Relaxed structures from a DFT study of interstitial Si in Bi2Se3 (R-3m)

They can include metastable forms and reference structures, such as a clean host or a free molecule. Learned potentials proposed many of the starting structures, and made any amorphous part.

A periodic cell (Bi20Se30Si, charge +2), relaxed in r2SCAN+rVV10 with forces of up to 0.15 eV/Å left:
51
Lattice="-10.3616 3.5894 0 -4.1447 -4.7858 -9.76 -6.217 -5.9823 9.76" pbc="T T T"
Bi -12.412 -2.464 -7.894
Bi -8.334 -2.464 -7.884
Se -10.39 -3.668 -6.36
Se -14.504 -3.625 -6.336
Se -6.598 -3.825 -6.19
Se -12.072 -0.268 -6.194
Se -16.527 -4.863 -3.581
Se -12.452 -4.804 -3.567
Se -8.313 -4.876 -3.549
Se -14.538 -1.273 -3.518
Se -10.32 -1.245 -3.5
Se -6.19 -1.231 -3.512
Bi -18.637 -6.069 -2.105
Bi -10.38 -5.996 -2.09
Bi -14.532 -5.982 -2.022
Bi -6.194 -5.997 -2.04
Bi -8.26 -2.451 -1.951
Bi -10.338 1.089 -2.041
Bi -12.409 -2.453 -1.915
Bi -4.156 -2.423 -1.9
Se -16.6 -7.208 -0.081
Se -6.212 -3.668 -0.089
Se -14.51 -3.618 -0.075
Se -10.345 -3.641 -0.101
Se -8.279 -0.062 -0.095
Se -12.414 -0.044 -0.058
Se -4.126 -0.032 -0.091
Se -10.368 -10.577 0.046
Se -12.243 -7.362 0.067
Se -8.498 -7.342 0.064
Si -10.362 -8.418 0.921
Bi -6.196 -1.258 1.84
Bi -16.52 -4.866 1.901
Bi -12.42 -4.758 1.871
Bi -8.258 -4.776 1.915
Bi -14.514 -1.263 1.855
Bi -2.117 -1.282 1.91
Bi -10.35 -1.223 1.857
Se -14.445 -6.019 3.42
Se -6.215 -6.026 3.435
Se -4.151 -2.474 3.422
Se -12.444 -2.403 3.41
Se -8.252 -2.391 3.417
Bi -10.369 -8.4 3.642
Se -10.351 -5.584 3.56
Se -6.221 -3.65 6.149
Se -8.301 -7.271 6.21
Se -14.508 -3.67 6.173
Se -10.375 -3.57 6.222
Bi -8.323 -4.831 7.651
Bi -12.424 -4.803 7.796

A periodic cell (Bi20Se30Si, charge +4), relaxed in r2SCAN+rVV10:
51
Lattice="-10.3616 3.5894 0 -4.1447 -4.7858 -9.76 -6.217 -5.9823 9.76" pbc="T T T"
Bi -12.421 -2.583 -7.941
Bi -8.309 -2.43 -7.818
Se -14.453 -3.57 -6.26
Se -10.368 -3.611 -6.271
Se -6.189 -3.542 -6.288
Se -12.453 0.204 -6.201
Se -16.614 -4.812 -3.56
Se -8.289 -4.799 -3.572
Se -12.456 -4.772 -3.534
Se -14.533 -1.219 -3.508
Se -10.334 -1.202 -3.511
Se -6.239 -1.229 -3.493
Bi -18.672 -5.966 -1.957
Bi -14.55 -5.954 -2.038
Bi -10.386 -5.959 -1.975
Bi -6.29 -6.009 -2.036
Bi -8.309 -2.467 -2.004
Bi -12.446 -2.377 -2.022
Bi -4.32 -2.475 -1.854
Bi -10.134 1.117 -1.886
Se -8.299 -7.174 -0.054
Se -16.588 -7.187 -0.017
Se -12.438 -7.139 -0.013
Se -10.372 -3.567 0.031
Se -6.212 -3.628 -0.013
Se -4.128 -0.027 -0.01
Se -10.364 3.578 0.003
Se -14.46 -3.595 0.076
Se -12.483 -0.033 0.087
Se -8.258 0.016 0.056
Bi -10.459 -8.437 1.729
Bi -16.542 -4.87 1.737
Bi -8.326 -4.676 1.772
Bi -12.609 -4.668 1.851
Bi -14.328 -1.05 1.858
Bi -10.33 -1.221 2.024
Bi -6.118 -1.228 2.008
Bi -2.023 -1.158 1.972
Se -14.553 -5.962 3.428
Se -12.457 -2.381 3.502
Se -8.25 -2.419 3.496
Se -4.075 -2.375 3.541
Se -10.164 -6.079 3.564
Se -6.411 -6.102 3.56
Si -8.281 -7.181 4.254
Se -10.351 -3.572 6.232
Se -14.483 -3.647 6.277
Se -6.24 -3.56 6.265
Se -8.271 -7.192 6.521
Bi -12.342 -4.805 7.809
Bi -8.302 -4.583 7.909

A periodic cell (Bi20Se30Si), relaxed in r2SCAN+rVV10:
51
Lattice="-10.3616 3.5894 0 -4.1447 -4.7858 -9.76 -6.217 -5.9823 9.76" pbc="T T T"
Bi -12.499 -2.493 -7.905
Bi -8.358 -2.421 -7.865
Se -14.528 -3.633 -6.319
Se -10.417 -3.627 -6.312
Se -6.267 -3.607 -6.326
Se -12.625 -0.204 -6.282
Se -10.429 -1.245 -3.557
Se -8.394 -4.864 -3.535
Se -16.643 -4.833 -3.547
Se -12.484 -4.807 -3.498
Se -14.639 -1.265 -3.515
Se -6.285 -1.301 -3.541
Bi -6.318 -6.053 -1.985
Bi -14.584 -5.976 -1.986
Bi -4.322 -2.52 -1.977
Bi -8.378 -2.445 -2.035
Bi -10.273 1.126 -1.998
Bi -18.673 -5.983 -1.871
Bi -10.43 -5.93 -1.869
Bi -12.492 -2.429 -1.919
Se -6.167 -3.562 -0.156
Se -16.612 -7.284 -0.093
Se -8.306 -0.052 -0.145
Se -12.396 0.013 -0.072
Se -12.513 -7.237 -0.033
Se -8.339 -7.222 -0.009
Se -14.653 -3.598 -0.028
Se -10.475 -3.539 -0.046
Se -4.12 -0.057 0.009
Bi -12.595 -4.757 1.835
Bi -2.043 -1.183 1.837
Bi -14.413 -1.145 1.759
Bi -10.459 -8.423 1.852
Bi -10.322 -1.238 1.875
Bi -6.181 -1.208 1.88
Bi -16.789 -4.916 2.122
Bi -8.479 -4.867 2.175
Se -12.367 -2.363 3.359
Se -4.089 -2.334 3.352
Se -14.553 -6 3.493
Se -10.623 -5.973 3.469
Se -8.279 -2.395 3.504
Si -7.114 -6.493 3.873
Se -15.513 -1.872 4.181
Se -8.078 -7.052 5.952
Se -10.387 -3.577 6.221
Se -14.395 -3.715 6.346
Se -6.271 -3.472 6.356
Bi -8.324 -4.705 7.758
Bi -12.389 -4.847 7.869
Se -6.224 -5.972 9.687

A periodic cell (Bi20Se30Si, atomic moments summing to 1.4 μB), relaxed in r2SCAN+rVV10 with forces of up to 0.11 eV/Å left:
51
Lattice="-10.3616 3.5894 0 -4.1447 -4.7858 -9.76 -6.217 -5.9823 9.76" pbc="T T T"
Bi -12.499 -2.499 -7.897
Bi -8.347 -2.444 -7.853
Se -14.538 -3.621 -6.291
Se -10.433 -3.633 -6.306
Se -6.276 -3.605 -6.305
Se -12.551 -0.164 -6.315
Se -8.382 -4.853 -3.526
Se -16.643 -4.822 -3.518
Se -12.487 -4.802 -3.495
Se -6.261 -1.269 -3.542
Se -14.614 -1.242 -3.522
Se -10.416 -1.245 -3.53
Bi -14.578 -5.994 -1.972
Bi -6.298 -6.014 -1.964
Bi -4.235 -2.468 -1.988
Bi -8.336 -2.445 -2.001
Bi -10.337 1.137 -1.999
Bi -18.682 -5.999 -1.885
Bi -10.433 -5.931 -1.869
Bi -12.501 -2.415 -1.94
Se -16.635 -7.255 -0.063
Se -6.206 -3.601 -0.079
Se -12.424 0.012 -0.055
Se -8.317 -0.048 -0.118
Se -12.51 -7.241 -0.03
Se -8.355 -7.224 -0.01
Se -14.624 -3.605 -0.022
Se -10.467 -3.543 -0.036
Se -4.136 -0.06 0.012
Bi -14.431 -1.129 1.772
Bi -10.437 -8.419 1.868
Bi -12.553 -4.777 1.859
Bi -10.348 -1.224 1.879
Bi -6.232 -1.221 1.876
Bi -2.063 -1.191 1.871
Bi -16.721 -4.916 1.994
Bi -8.409 -4.819 2.002
Se -10.54 -5.981 3.428
Se -12.37 -2.376 3.381
Se -4.122 -2.344 3.384
Se -14.571 -6.016 3.467
Se -8.304 -2.406 3.483
Si -7.129 -6.497 3.821
Se -15.569 -1.865 4.223
Se -8.101 -7.068 5.906
Se -10.395 -3.597 6.228
Se -14.423 -3.721 6.345
Se -6.29 -3.478 6.357
Bi -12.39 -4.878 7.844
Bi -8.337 -4.752 7.773
Se -6.247 -5.987 9.702

A periodic cell (Bi20Se30Si, charge -2), relaxed in r2SCAN+rVV10 with forces of up to 0.14 eV/Å left:
51
Lattice="-10.3616 3.5894 0 -4.1447 -4.7858 -9.76 -6.217 -5.9823 9.76" pbc="T T T"
Bi -12.39 -2.474 -7.908
Bi -8.242 -2.448 -7.903
Se -14.422 -3.615 -6.314
Se -10.326 -3.647 -6.327
Se -6.203 -3.601 -6.26
Se -12.309 -0.146 -6.309
Se -16.504 -4.843 -3.503
Se -12.385 -4.789 -3.492
Se -8.295 -4.832 -3.5
Se -14.425 -1.259 -3.512
Se -10.271 -1.262 -3.511
Se -6.227 -1.397 -3.365
Bi -18.607 -6.006 -1.966
Bi -6.186 -6.012 -1.976
Bi -4.052 -2.47 -1.955
Bi -12.321 -2.394 -1.957
Bi -10.368 1.259 -2.035
Bi -14.404 -5.959 -1.874
Bi -10.315 -6.029 -1.935
Bi -8.297 -2.485 -1.848
Se -6.03 -3.579 -0.157
Se -16.534 -7.225 -0.06
Se -8.294 -7.223 -0.092
Se -8.209 -0.049 -0.082
Se -10.263 3.484 -0.104
Se -12.373 -7.247 0.008
Se -14.53 -3.505 -0.02
Se -4.047 -0.059 -0.032
Se -12.302 -0.018 -0.014
Se -10.336 -3.695 0.076
Bi -16.583 -4.806 1.83
Bi -12.526 -4.746 1.819
Bi -10.307 -1.224 1.855
Bi -6.22 -1.218 1.851
Bi -2.008 -1.198 1.884
Bi -14.437 -1.123 1.86
Bi -10.242 -8.457 2.038
Bi -8.14 -4.83 2.062
Se -14.644 -6.02 3.34
Se -4.056 -2.35 3.442
Se -12.399 -2.306 3.358
Se -5.996 -6.023 3.469
Se -8.229 -2.401 3.509
Si -9.588 -6.42 3.729
Se -11.542 -5.438 4.23
Se -8.495 -7.021 5.786
Se -14.412 -3.656 6.221
Se -6.169 -3.614 6.231
Se -10.234 -3.506 6.388
Bi -12.401 -4.844 7.808
Bi -8.19 -4.844 7.805

A periodic cell (Bi20Se30Si, charge -1, atomic moments summing to 0.7 μB), relaxed in r2SCAN+rVV10 with forces of up to 0.13 eV/Å left:
51
Lattice="-10.3616 3.5894 0 -4.1447 -4.7858 -9.76 -6.217 -5.9823 9.76" pbc="T T T"
Bi -12.394 -2.476 -7.913
Bi -8.233 -2.445 -7.896
Se -14.448 -3.62 -6.323
Se -10.327 -3.643 -6.337
Se -6.189 -3.616 -6.259
Se -12.295 -0.166 -6.289
Se -16.505 -4.836 -3.508
Se -12.383 -4.796 -3.501
Se -8.288 -4.847 -3.518
Se -14.445 -1.267 -3.525
Se -10.274 -1.289 -3.525
Se -6.271 -1.391 -3.392
Bi -18.606 -5.991 -1.951
Bi -6.191 -6.026 -1.984
Bi -4.136 -2.486 -1.961
Bi -12.331 -2.403 -1.961
Bi -10.297 1.21 -2.041
Bi -10.311 -6.026 -1.937
Bi -14.402 -5.938 -1.876
Bi -8.306 -2.512 -1.864
Se -16.534 -7.226 -0.052
Se -8.294 -7.216 -0.077
Se -6.056 -3.573 -0.15
Se -8.253 -0.033 -0.115
Se -10.283 3.479 -0.128
Se -12.365 -7.256 0.001
Se -14.529 -3.508 -0.009
Se -12.307 -0.008 -0.049
Se -4.069 -0.04 -0.044
Se -10.347 -3.7 0.069
Bi -16.57 -4.804 1.839
Bi -12.512 -4.738 1.814
Bi -14.43 -1.121 1.846
Bi -10.314 -1.227 1.856
Bi -6.202 -1.214 1.866
Bi -2.004 -1.194 1.869
Bi -10.216 -8.477 2.074
Bi -8.112 -4.836 2.107
Se -14.62 -6.002 3.348
Se -12.418 -2.317 3.362
Se -4.078 -2.343 3.431
Se -5.972 -6.01 3.481
Se -8.23 -2.393 3.509
Si -9.537 -6.441 3.792
Se -11.499 -5.451 4.237
Se -8.468 -7.038 5.852
Se -14.395 -3.638 6.224
Se -6.171 -3.607 6.227
Se -10.259 -3.47 6.366
Bi -12.388 -4.827 7.812
Bi -8.223 -4.782 7.785

A periodic cell (Bi20Se30Si, charge +1, atomic moments summing to 0.7 μB), relaxed in r2SCAN+rVV10:
51
Lattice="-10.3616 3.5894 0 -4.1447 -4.7858 -9.76 -6.217 -5.9823 9.76" pbc="T T T"
Bi -12.491 -2.502 -7.902
Bi -8.339 -2.447 -7.862
Se -14.524 -3.624 -6.298
Se -10.409 -3.636 -6.311
Se -6.256 -3.611 -6.313
Se -12.569 -0.183 -6.308
Se -10.421 -1.238 -3.553
Se -16.638 -4.834 -3.541
Se -12.478 -4.799 -3.503
Se -8.383 -4.846 -3.544
Se -14.611 -1.266 -3.529
Se -6.279 -1.274 -3.535
Bi -14.572 -5.981 -1.983
Bi -6.314 -6.045 -1.993
Bi -4.317 -2.523 -1.964
Bi -8.373 -2.439 -2.024
Bi -10.271 1.134 -1.997
Bi -18.667 -5.983 -1.882
Bi -10.421 -5.915 -1.879
Bi -12.498 -2.42 -1.947
Se -6.171 -3.565 -0.155
Se -16.618 -7.239 -0.054
Se -12.418 0.004 -0.057
Se -8.321 -0.048 -0.129
Se -12.501 -7.236 -0.036
Se -8.333 -7.211 -0.008
Se -14.641 -3.593 -0.025
Se -10.442 -3.555 -0.015
Se -4.117 -0.055 -0.008
Bi -12.587 -4.762 1.835
Bi -14.406 -1.135 1.764
Bi -10.446 -8.436 1.86
Bi -10.337 -1.225 1.882
Bi -6.199 -1.215 1.892
Bi -2.042 -1.195 1.86
Bi -16.734 -4.931 2.024
Bi -8.493 -4.871 2.097
Se -12.398 -2.372 3.377
Se -4.107 -2.343 3.381
Se -14.557 -6.009 3.469
Se -10.598 -5.966 3.457
Se -8.298 -2.41 3.485
Si -7.176 -6.55 3.889
Se -15.642 -1.849 4.213
Se -8.112 -7.075 5.977
Se -10.392 -3.585 6.226
Se -14.4 -3.707 6.338
Se -6.263 -3.459 6.348
Bi -8.313 -4.696 7.773
Bi -12.378 -4.86 7.85
Se -6.234 -5.976 9.701

A periodic cell (Bi20Se30Si, charge +3, atomic moments summing to 0.7 μB), relaxed in r2SCAN+rVV10:
51
Lattice="-10.3616 3.5894 0 -4.1447 -4.7858 -9.76 -6.217 -5.9823 9.76" pbc="T T T"
Bi -12.414 -2.536 -7.879
Bi -8.309 -2.417 -7.82
Se -14.466 -3.573 -6.252
Se -10.347 -3.606 -6.25
Se -6.185 -3.555 -6.301
Se -12.435 0.187 -6.238
Se -8.274 -4.805 -3.563
Se -16.606 -4.805 -3.546
Se -12.44 -4.776 -3.535
Se -14.531 -1.204 -3.508
Se -10.333 -1.21 -3.535
Se -6.224 -1.222 -3.502
Bi -18.669 -5.986 -1.965
Bi -14.543 -5.955 -2.027
Bi -10.368 -5.954 -1.984
Bi -6.274 -5.999 -2.016
Bi -12.439 -2.371 -2.024
Bi -8.301 -2.427 -1.986
Bi -4.308 -2.467 -1.836
Bi -10.173 1.082 -1.849
Se -8.294 -7.173 -0.054
Se -16.577 -7.183 -0.024
Se -12.434 -7.144 -0.01
Se -14.453 -3.6 0.041
Se -10.374 -3.573 0.014
Se -6.223 -3.618 -0.006
Se -8.257 -0.007 0.037
Se -4.141 -0.027 0.005
Se -10.351 3.568 -0.001
Se -12.478 -0.042 0.069
Bi -10.449 -8.439 1.727
Bi -16.538 -4.852 1.727
Bi -8.338 -4.678 1.761
Bi -12.573 -4.671 1.872
Bi -14.38 -1.074 1.896
Bi -10.336 -1.202 1.997
Bi -6.134 -1.213 2.011
Bi -2.026 -1.174 1.953
Se -14.542 -5.951 3.425
Se -10.196 -6.07 3.529
Se -6.391 -6.09 3.528
Se -12.46 -2.373 3.499
Se -8.272 -2.414 3.485
Se -4.083 -2.379 3.535
Si -8.288 -7.174 4.253
Se -10.355 -3.585 6.242
Se -14.503 -3.656 6.296
Se -6.243 -3.574 6.269
Se -8.281 -7.198 6.545
Bi -12.369 -4.809 7.816
Bi -8.308 -4.598 7.908

A periodic cell (Bi38Se57Si, charge +3, atomic moments summing to 0.7 μB), relaxed in r2SCAN+rVV10:
96
Lattice="-4.1447 9.5717 -9.76 -14.5063 3.5894 0 -4.1447 11.9646 9.76" pbc="T T T"
Bi -6.212 8.4 -7.836
Bi -16.594 11.999 -7.833
Bi -12.482 11.956 -7.834
Bi -8.27 11.954 -7.802
Se -4.141 7.215 -6.29
Se -14.522 10.791 -6.278
Se -10.362 10.806 -6.281
Se -6.192 10.789 -6.278
Se -16.585 14.385 -6.29
Se -12.44 14.363 -6.326
Se -8.306 14.374 -6.313
Se -10.377 6.008 -3.497
Se -6.233 6.013 -3.516
Se -16.572 9.625 -3.496
Se -12.441 9.63 -3.499
Se -8.309 9.613 -3.512
Se -4.14 9.613 -3.503
Se -14.51 13.209 -3.502
Se -10.383 13.221 -3.497
Se -6.212 13.191 -3.512
Se -16.562 16.795 -3.508
Se -12.453 16.794 -3.464
Se -8.256 16.783 -3.47
Bi -8.305 4.81 -1.987
Bi -4.141 4.854 -1.999
Bi -10.373 8.404 -1.972
Bi -6.226 8.427 -1.993
Bi -12.443 12.013 -1.977
Bi -8.298 12.007 -1.989
Bi -18.665 15.579 -1.968
Bi -14.543 15.606 -2.011
Bi -10.35 15.624 -1.967
Bi -6.183 15.57 -1.961
Bi -16.594 19.21 -1.956
Bi -12.431 4.82 -1.909
Bi -14.483 8.45 -1.923
Bi -16.575 12.001 -1.946
Bi -8.122 19.107 -1.816
Bi -12.6 19.078 -1.731
Se -6.229 10.808 -0.069
Se -14.508 3.625 -0.004
Se -10.355 3.61 -0.016
Se -2.078 3.633 -0.025
Se -12.435 7.221 -0.014
Se -8.296 7.21 -0.024
Se -4.156 7.22 -0.021
Se -14.524 10.829 -0.008
Se -10.377 10.816 -0.025
Se -16.581 14.415 0.007
Se -8.299 14.397 -0.02
Se -14.566 17.939 0.041
Se -18.632 17.972 0.008
Se -10.368 17.975 0
Se -20.71 21.558 -0.019
Se -16.561 21.562 -0.005
Se -12.431 21.579 0.005
Se -6.215 3.68 0.053
Se -12.396 14.381 0.061
Bi -8.423 9.536 1.706
Bi -4.089 9.571 1.685
Bi -6.215 13.309 1.703
Bi -6.245 5.831 1.823
Bi -10.537 13.27 1.802
Bi -14.509 6.007 1.926
Bi -10.399 5.991 1.9
Bi -16.589 9.621 1.943
Bi -12.491 9.6 1.903
Bi -14.545 13.198 1.944
Bi -8.309 16.799 1.928
Bi -16.494 16.831 1.979
Bi -12.435 16.822 1.988
Bi -18.616 20.359 1.96
Bi -14.496 20.408 1.953
Se -10.374 8.409 3.401
Se -16.631 12.001 3.436
Se -12.454 12.015 3.442
Se -6.218 15.571 3.419
Se -14.519 8.412 3.47
Se -6.248 8.61 3.483
Se -8.133 11.882 3.499
Se -18.855 15.47 3.508
Se -14.488 15.587 3.509
Se -10.37 15.58 3.458
Se -16.563 19.214 3.507
Se -12.425 19.206 3.499
Si -6.253 10.788 4.235
Se -14.49 10.807 6.264
Se -10.368 10.821 6.307
Se -16.556 14.376 6.312
Se -12.405 14.385 6.277
Se -8.282 14.416 6.292
Se -18.651 18.012 6.311
Se -6.28 10.766 6.492
Bi -14.459 13.211 7.835
Bi -10.331 13.158 7.824
Bi -6.19 13.377 7.935

A periodic cell (Bi38Se57Si, charge +2), relaxed in r2SCAN+rVV10:
96
Lattice="-4.1447 9.5717 -9.76 -14.5063 3.5894 0 -4.1447 11.9646 9.76" pbc="T T T"
Bi -12.444 11.979 -7.872
Bi -16.538 11.934 -7.809
Bi -8.353 11.931 -7.805
Se -4.146 7.183 -6.286
Se -14.49 10.737 -6.3
Se -10.42 10.769 -6.3
Se -12.387 14.37 -6.289
Se -8.273 14.364 -6.276
Se -6.618 10.537 -6.105
Se -16.213 14.144 -6.118
Bi -18.669 15.552 -6.041
Se -10.339 5.984 -3.505
Se -6.182 5.968 -3.474
Se -16.586 9.597 -3.53
Se -12.414 9.571 -3.505
Se -4.155 9.582 -3.451
Se -10.354 13.17 -3.483
Se -6.212 13.165 -3.454
Se -16.589 16.746 -3.469
Se -12.432 16.752 -3.495
Se -8.279 16.804 -3.486
Se -8.382 9.512 -3.428
Se -14.446 13.137 -3.447
Bi -14.509 8.422 -2.054
Bi -4.171 4.812 -2.003
Bi -8.293 19.113 -1.997
Bi -8.284 4.759 -1.893
Bi -10.354 8.371 -1.926
Bi -6.217 8.378 -1.866
Bi -16.549 11.981 -1.91
Bi -12.405 11.968 -1.898
Bi -8.317 11.985 -1.901
Bi -14.484 15.547 -1.934
Bi -18.655 15.559 -1.865
Bi -10.375 15.559 -1.929
Bi -6.187 15.582 -1.897
Bi -12.457 19.134 -1.929
Bi -16.571 19.162 -1.933
Se -10.376 3.642 -0.013
Se -6.213 3.599 -0.021
Se -8.278 7.186 0.002
Se -4.141 7.184 -0.038
Se -14.503 10.76 -0.026
Se -10.327 10.76 0.009
Se -6.23 10.763 -0.012
Se -16.565 14.355 -0.012
Se -12.42 14.353 -0.032
Se -8.277 14.361 -0.029
Se -10.355 17.949 -0.024
Se -18.652 17.952 -0.016
Se -14.503 17.952 -0.017
Se -20.733 21.54 -0.018
Se -16.568 21.543 -0.012
Se -12.428 21.543 -0.018
Se -1.887 3.471 0.127
Se -14.519 3.821 0.125
Se -12.654 7.061 0.139
Si -14.525 5.98 0.977
Bi -6.181 5.994 1.918
Bi -16.576 9.637 1.947
Bi -8.29 9.568 1.945
Bi -4.166 9.591 1.91
Bi -14.503 13.172 1.9
Bi -10.326 13.179 1.918
Bi -6.226 13.169 1.925
Bi -16.573 16.746 1.923
Bi -12.438 16.728 1.899
Bi -8.293 16.762 1.914
Bi -18.655 20.318 1.913
Bi -14.522 20.322 1.891
Bi -10.427 20.3 1.938
Bi -10.304 5.967 1.962
Bi -12.417 9.641 1.955
Se -10.365 8.388 3.498
Se -6.201 8.376 3.482
Se -16.591 12.009 3.46
Se -12.402 12.009 3.466
Se -8.282 11.975 3.485
Se -14.503 15.548 3.465
Se -18.65 15.559 3.467
Se -10.36 15.564 3.468
Se -6.219 15.556 3.469
Se -16.578 19.14 3.464
Se -12.455 19.093 3.463
Se -14.503 8.815 3.635
Se -6.228 10.751 6.231
Se -16.567 14.345 6.238
Se -8.309 14.364 6.227
Se -18.657 17.95 6.209
Se -14.497 10.836 6.317
Se -10.364 10.774 6.266
Se -12.437 14.364 6.285
Bi -6.263 13.139 7.702
Bi -16.548 16.733 7.704
Bi -10.372 13.155 7.83
Bi -14.495 13.182 7.866

A periodic cell (Bi38Se57Si, charge +4), relaxed in r2SCAN+rVV10:
96
Lattice="-4.1447 9.5717 -9.76 -14.5063 3.5894 0 -4.1447 11.9646 9.76" pbc="T T T"
Bi -6.181 8.394 -7.833
Bi -12.466 11.934 -7.828
Bi -8.244 11.937 -7.791
Bi -16.569 11.983 -7.825
Se -4.128 7.196 -6.272
Se -14.507 10.767 -6.257
Se -10.347 10.799 -6.253
Se -6.181 10.769 -6.26
Se -12.427 14.337 -6.313
Se -8.298 14.339 -6.296
Se -16.571 14.36 -6.271
Se -6.222 5.994 -3.557
Se -14.506 13.165 -3.55
Se -6.211 13.154 -3.56
Se -10.363 5.992 -3.532
Se -16.564 9.593 -3.535
Se -12.422 9.6 -3.538
Se -8.296 9.582 -3.548
Se -4.136 9.574 -3.542
Se -10.372 13.187 -3.531
Se -16.563 16.761 -3.546
Se -12.461 16.758 -3.503
Se -8.255 16.755 -3.505
Bi -14.562 15.547 -2.054
Bi -8.302 4.787 -2.019
Bi -4.147 4.832 -2.031
Bi -10.367 8.375 -1.993
Bi -6.226 8.396 -2.015
Bi -16.579 11.954 -1.98
Bi -12.443 11.975 -2.003
Bi -8.295 11.969 -2.014
Bi -18.681 15.536 -2
Bi -6.19 15.531 -2.004
Bi -10.34 15.586 -1.988
Bi -16.624 19.183 -1.988
Bi -12.422 4.801 -1.933
Bi -14.468 8.434 -1.943
Bi -12.523 19.082 -1.852
Bi -8.07 19.064 -1.812
Se -6.213 10.784 -0.068
Se -10.342 3.586 -0.031
Se -6.205 3.64 0.036
Se -2.066 3.637 -0.022
Se -12.427 7.199 -0.023
Se -8.283 7.185 -0.022
Se -4.142 7.197 -0.016
Se -14.515 10.811 -0.008
Se -10.368 10.791 -0.022
Se -16.58 14.381 0.001
Se -8.29 14.372 -0.028
Se -18.638 17.943 -0.001
Se -14.546 17.921 0.042
Se -10.383 17.964 -0.029
Se -20.677 21.52 -0.029
Se -16.549 21.532 -0.023
Se -12.432 21.528 -0.026
Se -12.395 14.365 0.053
Bi -8.421 9.507 1.701
Bi -4.073 9.53 1.688
Bi -6.225 13.293 1.705
Bi -6.224 5.776 1.793
Bi -10.542 13.262 1.785
Bi -16.407 16.846 1.848
Bi -14.481 5.987 1.934
Bi -10.381 5.963 1.902
Bi -12.478 9.577 1.912
Bi -14.531 13.167 1.947
Bi -8.284 16.785 1.935
Bi -16.562 9.603 1.966
Bi -12.373 16.822 1.995
Bi -18.59 20.345 1.966
Bi -14.451 20.422 1.958
Se -10.365 8.381 3.419
Se -6.211 15.561 3.433
Se -14.505 8.381 3.497
Se -6.234 8.592 3.531
Se -8.12 11.868 3.536
Se -16.617 11.983 3.462
Se -12.444 11.998 3.463
Se -14.496 15.603 3.482
Se -10.347 15.562 3.48
Se -16.534 19.153 3.484
Se -12.402 19.2 3.515
Se -18.86 15.454 3.554
Si -6.247 10.766 4.216
Se -14.492 10.78 6.217
Se -12.397 14.368 6.228
Se -10.369 10.766 6.258
Se -16.544 14.351 6.274
Se -8.268 14.391 6.267
Se -18.645 18 6.278
Se -6.211 10.779 6.485
Bi -10.336 13.124 7.786
Bi -14.442 13.189 7.809
Bi -6.177 13.4 7.949
Se -18.635 15.562 9.741

A periodic cell (Bi20Se30Si, charge +2), relaxed in r2SCAN+rVV10:
51
Lattice="-10.3616 3.5894 0 -4.1447 -4.7858 -9.76 -6.217 -5.9823 9.76" pbc="T T T"
Bi -12.449 -2.464 -7.869
Bi -8.345 -2.304 -7.81
Se -6.082 -3.505 -6.386
Se -12.601 0.045 -6.39
Se -14.491 -3.616 -6.26
Se -10.365 -3.556 -6.248
Si -4.154 -2.397 -4.884
Se -16.607 -4.771 -3.54
Se -12.46 -4.765 -3.522
Se -8.267 -4.818 -3.518
Se -10.351 -1.265 -3.534
Se -6.04 -1.244 -3.379
Se -14.496 -1.029 -3.413
Bi -18.67 -5.999 -2.009
Bi -10.379 -5.98 -1.995
Bi -14.548 -5.948 -1.986
Bi -12.371 -2.411 -1.961
Bi -10.3 1.11 -1.96
Bi -6.231 -5.994 -1.95
Bi -8.289 -2.466 -1.927
Bi -4.123 -2.376 -1.544
Se -12.506 -7.153 -0.08
Se -8.231 -7.134 -0.091
Se -10.315 -3.583 -0.081
Se -10.368 3.52 -0.081
Se -16.583 -7.198 0.02
Se -8.275 0.016 -0.028
Se -14.546 -3.596 0.07
Se -6.267 -3.635 0.082
Se -12.355 -0.025 0.075
Se -4.129 0.068 0.075
Bi -10.374 -8.392 1.536
Bi -8.266 -4.771 1.942
Bi -16.573 -4.713 1.922
Bi -2.033 -1.245 1.936
Bi -12.488 -4.772 1.953
Bi -14.484 -1.202 1.988
Bi -10.31 -1.231 1.979
Bi -6.191 -1.182 2
Se -10.365 -6.149 3.404
Se -6.236 -5.952 3.513
Se -14.509 -5.915 3.528
Se -12.399 -2.414 3.513
Se -8.253 -2.409 3.535
Se -4.121 -2.359 3.516
Se -14.493 -3.625 6.24
Se -6.231 -3.627 6.237
Se -10.368 -3.563 6.254
Se -8.415 -7.262 6.38
Bi -8.32 -4.743 7.816
Bi -12.41 -4.715 7.863

A periodic cell (Bi20Se30Si, charge +4), relaxed in HSE06:
51
Lattice="-10.3616 3.5894 0 -4.1447 -4.7858 -9.76 -6.217 -5.9823 9.76" pbc="T T T"
Se -4.142 -4.784 -9.754
Bi -12.423 -2.6 -7.949
Bi -8.308 -2.433 -7.834
Se -14.458 -3.585 -6.294
Se -10.36 -3.626 -6.31
Se -6.192 -3.546 -6.328
Se -12.454 0.221 -6.223
Se -16.618 -4.806 -3.525
Se -12.458 -4.768 -3.5
Se -8.283 -4.795 -3.537
Se -14.533 -1.227 -3.468
Se -10.332 -1.205 -3.464
Se -6.248 -1.231 -3.451
Bi -14.553 -5.952 -2.024
Bi -10.388 -5.961 -1.96
Bi -6.295 -6.004 -2.021
Bi -8.31 -2.472 -1.987
Bi -12.449 -2.381 -2.009
Bi -18.677 -5.959 -1.943
Bi -10.138 1.129 -1.892
Bi -4.327 -2.474 -1.849
Se -8.3 -7.178 -0.061
Se -16.593 -7.179 -0.012
Se -12.429 -7.154 -0.021
Se -10.364 -3.581 0.04
Se -6.208 -3.626 -0.017
Se -4.128 -0.025 -0.015
Se -14.456 -3.6 0.089
Se -12.495 -0.038 0.094
Se -8.267 0.036 0.056
Bi -10.451 -8.441 1.721
Bi -16.548 -4.87 1.738
Bi -12.626 -4.66 1.841
Bi -8.328 -4.684 1.767
Bi -14.314 -1.036 1.853
Bi -10.327 -1.23 2.009
Bi -6.112 -1.232 1.99
Bi -2.014 -1.155 1.954
Se -14.558 -5.966 3.39
Se -10.145 -6.08 3.541
Se -6.421 -6.111 3.543
Se -12.449 -2.373 3.47
Se -8.25 -2.419 3.456
Se -4.065 -2.357 3.51
Si -8.28 -7.18 4.237
Se -14.484 -3.654 6.314
Se -10.356 -3.564 6.271
Se -6.24 -3.549 6.298
Se -8.277 -7.198 6.498
Bi -12.341 -4.802 7.825
Bi -8.299 -4.584 7.908
